Task: estimate the DFT (PBE) result for In₃GaSe₄ (space group No. 97) (+2.4% isotropic strain within the (110) plane).
Answer: calculated lowest direct band-gap energy E_dir 0.371 eV

Q: What does r2SCANh give for Mg3Zn2O5 (space group I4/mmm)?
A: The calculated lowest direct band-gap energy E_dir is 4.785 eV.

Q: What does GW (G0W0@PBE) give for WSeTe (space group No. 186)?
A: The calculated lowest direct band-gap energy E_dir is 1.634 eV.

Q: What does r2SCAN+D3(BJ) give for MgSc₂GeO₆ (space group No. 14) (under an applied pressure of 5 GPa)?
A: The calculated lowest direct band-gap energy E_dir is 5.142 eV.

Task: estimate the DFT (PBEsol) result for gallium orthophosphate (space group No. 82) (+3.6% strain along [110], no Poisson relaxation).
Answer: calculated lowest direct band-gap energy E_dir 4.937 eV
Measurements on unstrained GaPO4 (P3121) find a band gap of 7.1 eV.

Q: What does PBE0@PBE give for CsTlP₂S₆ (space group No. 44) (-2.4% isotropic strain within the (100) plane)?
A: The calculated lowest direct band-gap energy E_dir is 3.476 eV.

Q: What does GW (G0W0@LDA) give for SrTiO3 (space group Amm2)?
A: The calculated lowest direct band-gap energy E_dir is 4.185 eV.
When SrTiO3 (perovskite, Pm-3m) is measured, the smallest direct gap is 3.75 eV (ellipsometry).

Task: estimate the r2SCAN+rVV10 result for LiCuO (space group No. 15) (under an applied pressure of 2.5 GPa).
Answer: calculated lowest direct band-gap energy E_dir 0.441 eV

Task: estimate the GW (G0W0@PBE) result for SZO (space group No. 221) (under an applied pressure of 5 GPa).
Answer: calculated lowest direct band-gap energy E_dir 5.332 eV

Q: What does PBE+D3 give for ZnSnO3 (space group C2/m) (+4.5% uniaxial strain along [001])?
A: The calculated lowest direct band-gap energy E_dir is 0.632 eV.
Experimentally, unstrained ZnSnO3 (R-3) has an optical gap of 3.7 eV (at an unstated temperature, by optical absorption).

Task: estimate the mBJ result for ZrSe2 (space group P42/nmc).
Answer: calculated lowest direct band-gap energy E_dir 0.968 eV
When ZrSe2 (P-3m1) is measured, the smallest direct gap is 1.61 eV.

Q: What does HSE06@PBE give for 3R-molybdenum disulphide (space group No. 160) (+2.25% isotropic strain within the (0001) plane)?
A: The calculated lowest direct band-gap energy E_dir is 1.982 eV.

Q: What does DFT (PBE) give for LiSrLaSn₃O₉ (space group No. 156)?
A: The calculated lowest direct band-gap energy E_dir is 1.123 eV.

Task: estimate the DFT (PBEsol) result for orthorhombic MgGeN2 (space group Pna21) (+1.5% biaxial strain in the (001) plane).
Answer: calculated lowest direct band-gap energy E_dir 2.511 eV
As measured, MgGeN2 (Pna21) has a band gap of 4.28 eV (film, optical transmittance).

Q: What does B3PW91 give for B1 lead(II) selenide?
A: The calculated lowest direct band-gap energy E_dir is 1.114 eV.
Experiment gives it a smallest direct gap of 0.29 eV (rocksalt, 300 K).

Q: What does r2SCAN+rVV10 give for Hf₂ZrTiO₈ (space group No. 65)?
A: The calculated lowest direct band-gap energy E_dir is 3.079 eV.

Task: estimate the GW (G0W0@PBEsol) result for yttrium orthoaluminate (space group No. 167) (initial space group R-3c).
Answer: calculated lowest direct band-gap energy E_dir 7.299 eV

Task: estimate the GW (G0W0@LDA) result for WS2 (space group P63/mmc) (at 2 GPa) (remark: doubtful: the k-points may have missed a band edge, or a crossing of bands).
Answer: calculated lowest direct band-gap energy E_dir 2.460 eV
Experiment gives WS2 (P63/mmc) a smallest direct gap of 1.97 eV (roughly, as the A exciton's energy, at an unstated temperature, by spectroscopic ellipsometry, on exfoliated multilayer flakes).

Task: estimate the DFT (PBEsol) result for ZnPtF₆ (space group No. 148) (+1% strain applied along the [11-20] axis).
Answer: calculated lowest direct band-gap energy E_dir 2.116 eV

Task: estimate the HSE06 hybrid DFT result for a two-dimensional structure of GST124 (biaxially strained in plane by -1%).
Answer: calculated lowest direct band-gap energy E_dir 0.770 eV

Q: What does r2SCAN meta-GGA give for SnZnSeTe (space group No. 156)?
A: The calculated lowest direct band-gap energy E_dir is 1.110 eV.

Q: What does HSE06@PBE give for Bi₃SbSe₃Te₃ (space group No. 8) (+1% isotropic strain within the (001) plane)?
A: The calculated lowest direct band-gap energy E_dir is 0.890 eV.

Task: estimate the HSE03 result for SrPbZr₂O₆ (space group No. 121) (+3% isotropic strain within the (001) plane).
Answer: calculated lowest direct band-gap energy E_dir 4.278 eV

Task: estimate the HSE06@PBE result for rutile magnesium fluoride (space group No. 136) (+3% isotropic strain within the (001) plane).
Answer: calculated lowest direct band-gap energy E_dir 8.897 eV
In experiments on unstrained MgF2 (P42/mnm), the optical gap is 11.8 eV (single crystal).